DFT results

Experiment gives unstrained LaCu2Sn2 (P4/nmm) a volume of 20.94 Å³/atom (diffraction). DFT-r2SCAN predicts that LaCu$_{2}$Sn$_{2}$ (P4/nmm, #129) ([001] axis strained uniaxially by +1.5%) has a V/N of 21.6 A^3/atom.